According to r2SCAN+rVV10, Sn2GeO6 (P42/mnm) has a formation energy per atom of -1.9 eV/atom.
According to r2SCAN+rVV10, Pd₅Cu₃ (Cmmm, orthorhombic) has a formation energy per atom of -0.1 eV/atom.
According to r2SCAN meta-GGA, Mg₄SiS₆ (Cc, monoclinic) has a formation energy per atom of -1.4 eV/atom.
At the HSE06 hybrid DFT level, Na₂BaSi₄ (Ima2, orthorhombic) shows a formation energy per atom of -0.2 eV/atom.
At the HSE06 hybrid DFT level, La2GaN3 (C2/c) shows a formation energy per atom of -1.1 eV/atom.
At the r2SCAN meta-GGA level, HfMoSi (Pnma, orthorhombic) shows a formation energy per atom of -0.7 eV/atom.
According to r2SCAN meta-GGA, cubic ScN has a formation energy per atom of -2.2 eV/atom. Experimentally, it has a formation enthalpy of -297.9 kJ/mol, or -1.544 eV/atom (NaCl type, 298 K).
According to r2SCAN+rVV10, Cu₂BeSnTe₄ (I-4, tetragonal) has a formation energy per atom of -0.2 eV/atom.
According to BEEF-vdW, Nb₄O₅ (P4₂/nmc, tetragonal) has a formation energy per atom of -2.1 eV/atom.
According to rev-vdW-DF2, Zr₈Mo₁₅O₆₀(SeO₄) (Cm, monoclinic) has a formation energy per atom of -2.4 eV/atom.
At the r2SCAN+rVV10 level, BaPd₂Al₃ (Cmcm, orthorhombic) shows a formation energy per atom of -0.7 eV/atom.
According to r2SCAN+U, Ba2CuAlF9 (P21) has a formation energy per atom of -3.6 eV/atom.
According to r2SCANh, PbMg₈Cd₇O₁₆ (P-1, triclinic) has a formation energy per atom of -2.0 eV/atom.
At the r2SCAN+rVV10 level, ZnGaAsS (Pmm2, orthorhombic) shows a formation energy per atom of -0.6 eV/atom.
At the r2SCAN+rVV10 level, CuBe2GaTe4 (I-42m) shows a formation energy per atom of -0.4 eV/atom.
At the r2SCAN meta-GGA level, MnIr₈ (I4/mmm, tetragonal) shows a formation energy per atom of -0.1 eV/atom.
According to r2SCAN meta-GGA, NaBa₃O (P6₃/mmc, hexagonal) has a formation energy per atom of -1.0 eV/atom.
According to r2SCAN meta-GGA, Gd₃NiSi₂ (Pnma, orthorhombic) has a formation energy per atom of -0.8 eV/atom.
At the r2SCAN meta-GGA level, Sr3TiO5 (I4/mcm) shows a formation energy per atom of -3.2 eV/atom.
According to r2SCAN meta-GGA, Co₂AlGe₂ (P-3m1, trigonal) has a formation energy per atom of -0.2 eV/atom.
At the r2SCAN meta-GGA level, ScAsO₃ (R3m, rhombohedral) shows a formation energy per atom of -2.5 eV/atom.
According to DFT-LDA, HfTaAlC (P-6m2, hexagonal) has a formation energy per atom of -0.7 eV/atom.
According to r2SCAN meta-GGA, Ni3Cu7 (C2/m) has a formation energy per atom of 0.0 eV/atom.
According to r2SCAN meta-GGA, BaMgSn₂ (Pnma, orthorhombic) has a formation energy per atom of -0.6 eV/atom.
According to r2SCAN+rVV10, Ba₂VS₄ (P2₁/m, monoclinic) has a formation energy per atom of -1.9 eV/atom.
According to r2SCAN meta-GGA, Y₄CoGa₃ (Pmm2, orthorhombic) has a formation energy per atom of -0.5 eV/atom.
According to r2SCAN+rVV10, rock-salt InSe (Fm-3m) has a formation energy per atom of -0.6 eV/atom. When InSe (R3m) is measured, the formation enthalpy is -118 kJ/mol (powder, 298 K, standard enthalpy from Barin's thermochemical tables).
According to r2SCANh, Mg₁₆ZrSn₁₅O₄₈ (R3, rhombohedral) has a formation energy per atom of -2.4 eV/atom.
At the r2SCAN+rVV10 level, CdAu₂SnSeS₃ (Cm, monoclinic) shows a formation energy per atom of -0.3 eV/atom.
According to r2SCAN meta-GGA, Ti₅MoN₆ (C2/m, monoclinic) has a formation energy per atom of -1.7 eV/atom.
According to HSE06 hybrid DFT, ordered MgTe₀.₂₅Se₀.₅S₀.₂₅ (Pmn2₁, orthorhombic) has a formation energy per atom of -1.4 eV/atom.
At the HSE06+D3 level, Li₂BaGeO₄ (I-42m, tetragonal) shows a formation energy per atom of -2.4 eV/atom.